Computed values

compound; symmetry; system; method; remark; result; experiment
Sr2Cu2O5; Pbam; +2.4% uniaxial strain along [100], other dimensions held; HSE06; -; "E(ε) − E(0) 3.440 meV atom⁻¹; tension-positive uniaxial stress 3.595 GPa"; -
rhombohedral LaGaO3; -; -; PBEsol; -; electron effective mass m* 0.50 m_e; -
Mg2GaAl3O8; R3m; (10-10)-plane biaxial strain: +1.2%; PBEsol; -; electron effective mass m* 0.33 m_e; -
Mg2LaZnSb3; P63/mmc; -; HSEsol; -; computed band-gap energy 0.72 eV; -
LaZrN2; R-3m; (0001)-plane biaxial strain: +2.25%; PET-MAD-S 1.6 (machine-learned potential); -; "E(ε) − E(0) 12.61 meV atom⁻¹; average in-plane normal stress (+ tensile, − compressive) 6.028 GPa"; -
La2CoPtC; P4/mmm; -; PBEsol; -; bulk modulus 113 GPa; -
Pd4Si; P4/nmm; applied [100]–[001] shear of +2.4%; r2SCAN; -; "DOS within ~0.2 eV of E_F 0.366 states/eV per atom; E(ε) − E(0) 1.417 meV atom⁻¹; τ 1.230 GPa"; -
CrFe2S4; P-1; -; r2SCAN; -; magnetization M 0.35 μB per atom; -
Li7Al; P-1; -; r2SCAN; -; DOS within ~0.2 eV of E_F 0.362 states/eV per atom; -
Mg2HgZn2Te5; R3m; -; PBEsol; -; ΔH_f -0.50 eV atom⁻¹; -
Fe2Ir3; C2/m; spins up-up-down; HSEsol; -; computed band-gap energy 0.00 eV; -
WGe2; I4/mmm; (001)-plane biaxial strain: +2.4%; MS0; -; computed band-gap energy 0.00 eV; -
Co2Pd2GaSb; P-6m2; -; r2SCAN; doubtful: it includes the strain energy of another functional's geometry; ΔH_f -0.08 eV atom⁻¹; -
GaBP2; R3m; with the lattice vectors of GaBAs2; PET-OMat-S (machine-learned potential); -; "arithmetic mean of the Voigt and Reuss shear moduli 55.01 GPa; E_VRH 120.1 GPa; C11 117.3 GPa; C12 15.87 GPa; C13 6.79 GPa; C33 148.4 GPa"; -
Hf3Co2Ni3; P-62m; -; MS-B86bl; -; DOS within ~0.2 eV of E_F 0.678 states/eV per atom; -
cubic K2TeBr6; Fm-3m; under uniaxial strain of -3% in the [001] direction; DD-PBE0; -; computed band-gap energy 3.29 eV; unstrained K2TeBr6 (P21/c): optical gap = 2.17 eV (optical)
Fe2B; I4/mcm; 120° spiral spin structure; LDA; -; computed band-gap energy 0.00 eV; Fe2B (I4/mcm): band gap = 0 eV (a metal, no gap)
Ti5WRu4; P4/mmm; -; LDA; -; DOS within ~0.2 eV of E_F 0.508 states/eV per atom; -
Ag2Zn2AlGaS6; P1; -; PBEsol; -; electron effective mass m* 0.17 m_e; -
Hf3Mn2Ag; P4/mmm; -; SevenNet-l3i5 (machine-learned potential); -; "C44 3.33 GPa; Hill-averaged Poisson ratio 0.451; longitudinal acoustic velocity (polycrystalline average) 3.745 km s⁻¹; speed of sound (shear waves, polycrystal) 1.118 km s⁻¹; Debye temperature Θ_D from the average sound velocity 146.8 K"; -
Sr2RuFeO6; C2/m; under uniaxial strain of +0.5% in the [100] direction; HSE06; -; "largest atomic spin magnetic moment 4.146 μ_B; E(ε) − E(0) 0.233 meV atom⁻¹; tension-positive uniaxial stress 1.244 GPa"; -
Ba2YZrO6; C2/m; (010) biaxial strain, ε_∥ = +2.25%, ε_⊥ = 0; SCAN; -; DOS within ~0.2 eV of E_F 0.960 states/eV per atom; -
NaFeCr2O8; C2/m; -; PBEsol+U; -; largest atomic spin magnetic moment 4.221 μ_B; -
AlTaNi2; P4/mmm; -; MS2; -; DOS within ~0.2 eV of E_F 0.688 states/eV per atom; -